| Compound | Symmetry | System | experiment | Functional | Remark | Result |
|---|---|---|---|---|---|---|
| zincblende boron nitride | - | -1.5% uniaxial strain along [111] | BN (hexagonal (layered), P63/mmc): smallest direct gap 6.42 eV (film, 300 K, photocurrent excitation spectroscopy) | PBE+D4 | - | calculated minimum vertical band gap 8.708 eV |
| NbVCSi | P4/mmm, no. 123 | - | - | MACE-MPA-0 (machine-learned potential) | - | elastic stiffness coefficient c44 34.98 GPa; Poisson's ratio from the Hill-averaged bulk and shear moduli 0.297; longitudinal sound velocity vl (polycrystalline) 6.890 km/s; transverse acoustic velocity vT in polycrystalline form 3.701 km/s; Debye temperature (elastic) 528.6 K |
| hcp zinc | P63/mmc, no. 194 | +2% uniaxial strain along [0001] | unstrained Zn (P63/mmc): volume 15.21 Å³/atom (diffraction) | PBEsol | - | volume per atom 14.4 Å³/atom |
| ScAgBr4 | P2/m, no. 10 | - | - | PBE+D3(BJ) | - | directional harmonic mean hole mass ⟨1/mh*⟩⁻¹ 0.998 m_0 |
| Si3CO8 | C2/m, no. 12 | - | - | PBE | - | length of lattice vector a 8.757 Å; lattice constant b 5.111 Å; c-axis lattice parameter 4.294 Å; mass density 3.878 g/cm³; mean nearest-neighbour distance 1.651 Å; β angle of the conventional unit cell 92.30 ° |
| Bi2ScAlO6 | P-6m2, no. 187 | - | - | PBEsol | - | elastic stiffness coefficient c13 129.6 GPa; elastic stiffness coefficient c33 226.3 GPa; elastic stiffness coefficient c44 82.07 GPa; Poisson's ratio from the Hill-averaged bulk and shear moduli 0.358; longitudinal sound velocity vl (polycrystalline) 5.566 km/s; transverse acoustic velocity vT in polycrystalline form 2.616 km/s |
| TiCoCu2 | P4mm, no. 99 | +1.5% biaxial strain in the (001) plane, other dimensions held | - | PBEsol | - | density of states at the Fermi level 0.485 states/eV per atom; average band velocity magnitude at EF 3.373 10⁵ m/s; E_strained − E_unstrained 6.210 meV per atom; mean biaxial stress (tension positive) 5.585 GPa |
| YSc2N3 | Cmcm, no. 63 | - | - | PBE | - | softest optical mode frequency at q = 0 (negative if unstable) 78.56 cm-1 |
| high quartz (silica) | - | +1.5% biaxial strain in the (0001) plane | - | Tersoff (force field) | - | E_strained − E_unstrained 2.089 meV per atom; mean biaxial stress (tension positive) 1.568 GPa |
| BaYCuCoO5 | P4mm, no. 99 | +2% uniaxial strain along [100] | - | PBEsol | doubtful | magnetic moment per atom 0.02 Bohr magnetons per atom |
| Sr2TiSnO6 | P4/mmm, no. 123 | - | - | PW91 | - | volume per atom 13.2 Å³/atom |
| CdZn3O4 | P3m1 | +1.5% uniaxial strain along [0001] | - | PBEsol | - | softest optical mode frequency at q = 0 (negative if unstable) 44.61 cm-1 |
| wurtzite magnesium telluride | P63mc, no. 186 | +0.8% uniaxial strain along [0001] | - | PBE | - | mean strain normal to the load axis -0.232 % |
| InGaSeTe | P4/mbm, no. 127 | - | - | PW91 | doubtful: it includes the strain energy of another functional's geometry | E_f -0.43 eV per atom |
| pyrite-type palladium diselenide | - | - | PdSe2 (Pbca): volume 21.20 Å³/atom (diffraction) | PET-MAD-S 1.6 (machine-learned potential) | - | volume per atom 20.5 Å³/atom |
| TaReS2Te2 | Imm2 | +3% biaxial strain in the (010) plane | - | PBEsol | - | DOS near EF (about ±0.4 eV) 0.495 states/eV per atom; E_strained − E_unstrained 12.55 meV per atom; mean biaxial stress (tension positive) 2.827 GPa |